crystal & symmetry & case & measured & theory & cell volume per atom [Å^3/atom] \\
\hline
LaMg$_{12}$ & I4/mmm, tetragonal & - & - & r²SCAN & 24 \\
Al16Ti7NbO40 & Fmm2 & - & - & r2SCANh & 10 \\
CdZr$_6$N$_4$ & Cmcm, orthorhombic & - & - & r2SCAN+rVV10 & 15 \\
Cd$_3$SeS$_2$ & Fdd2, orthorhombic & - & - & r²SCAN & 26 \\
CuPaF$_6$ & R$\bar{3}$, rhombohedral & - & - & r2SCAN+rVV10 & 15 \\
K$_2$TeBr$_2$Cl$_4$ & P2$_1$/c, monoclinic & - & - & r2SCAN+rVV10 & 30 \\
tetragonal Ge$_{2}$Li$_{2}$Pr & I4/mmm, no. 139 & - & - & r²SCAN & 20 \\
Zr$_{12}$Zn$_{12}$F & F$\bar{4}$3m, cubic & no spin & - & r²SCAN & 18 \\
BaPt$_2$In$_2$ & I4/mmm, tetragonal & - & - & r2SCAN+rVV10 & 24 \\
Sr$_3$Zr$_4$Sn(AsO$_4$)$_8$ & C2, monoclinic & no spin & - & r2SCANh & 15 \\
Al$_8$C$_5$N & R$\bar{3}$m, rhombohedral & - & - & r²SCAN & 12 \\
Ca$_2$FeRuSi$_2$ & P$\bar{4}$m2, tetragonal & - & - & r2SCAN+rVV10 & 19 \\
BaAs$_2$O$_6$ & C2/c, monoclinic & - & - & r²SCAN & 14 \\
Y$_6$InSi$_2$ & Immm, orthorhombic & - & - & r²SCAN & 27 \\
Hg2CdZnS4 & I-42m & - & - & r2SCAN+rVV10 & 24 \\
Cs$_3$Hg$_6$Bi & R3m, rhombohedral & - & - & r2SCAN+rVV10 & 37 \\
Ca6Pt2N & C2/m & - & - & r²SCAN & 25 \\
TaNiGe & Pnma, orthorhombic & - & - & PBEsol & 14 \\
Cu$_2$HgSiSe$_2$S$_2$ & C2, monoclinic & - & - & r²SCAN & 21 \\
MgHg$_2$ZnTe$_4$ & I$\bar{4}$, tetragonal & - & - & r2SCAN+rVV10 & 33 \\
HfZr$_5$BC$_5$ & C2/m, monoclinic & no spin & - & r²SCAN & 13 \\
Sr$_2$Fe$_2$O$_5$ & Fmmm, orthorhombic & - & Sr2Fe2O5 (Ima2): volume 13.57 Å³/atom (diffraction) & r2SCAN+U & 14 \\
Sm$_2$Ir$_2$Ge & Immm, orthorhombic & - & - & r²SCAN & 21 \\
YIn$_5$ & Cmmm, orthorhombic & - & - & r²SCAN & 25 \\